{"compound": "BaCu2O2", "space_group": "I41/amd", "method": "DFT-LDA", "calculated widest gap near the Fermi level [eV]": 1.359, "calculated gap between filled and empty levels [eV]": 1.359}
{"compound": "HCrO2", "space_group": "Cc", "system": "neutral H interstitial, 32-atom cell", "method": "MS-PBEl", "calculated widest gap near the Fermi level [eV]": 2.375, "calculated gap between filled and empty levels [eV]": 0.000, "experiment": "HCrO2 (phase not stated): optical gap = 3.0 eV (n-type inner layer of passive film on Cr, pH 8.5 buffer, photocurrent spectroscopy)"}
{"compound": "cuprous aluminum tetrachloride", "space_group": "I-4, No. 82", "method": "r2SCAN0", "calculated widest gap near the Fermi level [eV]": 5.719, "calculated gap between filled and empty levels [eV]": 5.719, "experiment": "CuAlCl4 (P-42c): optical gap = 4.39 eV (powder, diffuse reflectance)"}
{"compound": "MgPb3S2Se2", "space_group": "R3m", "method": "hybrid DFT (HSE06)", "calculated widest gap near the Fermi level [eV]": 0.776, "calculated gap between filled and empty levels [eV]": 0.776}
{"compound": "enargite (Cu3AsS4)", "method": "r2SCAN+SOC", "calculated widest gap near the Fermi level [eV]": 0.976, "calculated gap between filled and empty levels [eV]": 0.152, "experiment": "band gap = 1.24 eV"}
{"compound": "rhombohedral Ba2BiTaO6", "system": "point defect Ge_Ta, 1 of 4 replaced", "method": "DFT-LDA", "calculated widest gap near the Fermi level [eV]": 1.419, "calculated gap between filled and empty levels [eV]": 0.000, "experiment": "Ba2BiTaO6 (R-3): band gap = 3.2 eV (film, 40 nm, optical absorption)"}
{"compound": "calcium pyroniobate", "space_group": "Fd-3m, No. 227", "system": "point defect K_Ca, 1 of 8 replaced", "method": "r2SCAN0", "calculated widest gap near the Fermi level [eV]": 1.944, "calculated gap between filled and empty levels [eV]": 1.098, "net spin moment of the cell [μB]": 1, "largest spin moment on one atom [μB]": 0.485, "experiment": "undoped Ca2Nb2O7 (phase not stated): band gap = 4.3 eV (powder)"}
{"compound": "InAl5P5Sb", "space_group": "Cm, No. 8", "system": "point defect Sb_Al× (site 4 of 5), 36-atom simulation cell", "method": "DFT (r2SCAN)", "calculated widest gap near the Fermi level [eV]": 0.558, "calculated gap between filled and empty levels [eV]": 0.558}
{"compound": "As2SSe2", "space_group": "P-1, No. 2", "system": "point defect Si_As (next to 3 Se), 1 of 12 replaced", "method": "HSE06+D3(BJ)", "calculated widest gap near the Fermi level [eV]": 0.487, "calculated gap between filled and empty levels [eV]": 0.000, "experiment": "undoped As2SSe2 (amorphous): optical gap = 1.62 eV (298 K, glass; edge at 15% transmission, 0.178 cm thick (absorption about 8 cm-1), optical transmission)"}
{"compound": "chalcopyrite CuInSe2", "space_group": "I-42d", "method": "hybrid DFT (HSE06)", "calculated widest gap near the Fermi level [eV]": 0.779, "calculated gap between filled and empty levels [eV]": 0.779, "experiment": "band gap = 1.04 eV (298 K)"}
{"compound": "copper metasilicate", "space_group": "Pmma, No. 51", "method": "hybrid DFT (HSE06)", "remark": "not the ground state; doubtful", "calculated widest gap near the Fermi level [eV]": 3.809, "experiment": "CuSiO3 (dehydrated dioptase, R-3): band gap = 3.52 eV (powder, 300 K, UV-VIS reflectance)"}
{"compound": "Ag2Bi2O2SSe", "space_group": "P4mm, No. 99", "method": "HSE06+D3(BJ)", "calculated widest gap near the Fermi level [eV]": 1.231, "calculated gap between filled and empty levels [eV]": 1.231}